Computed values

WC gives NaVO2 [C2/m, #12] a density of electronic states g(E) within roughly 0.4 eV on either side of the Fermi level of 0.541 states/eV per atom and a maximum atom-resolved spin moment of 1.230 μB. Experimentally, it has an ordered moment of 0.98 μB (powder, for V).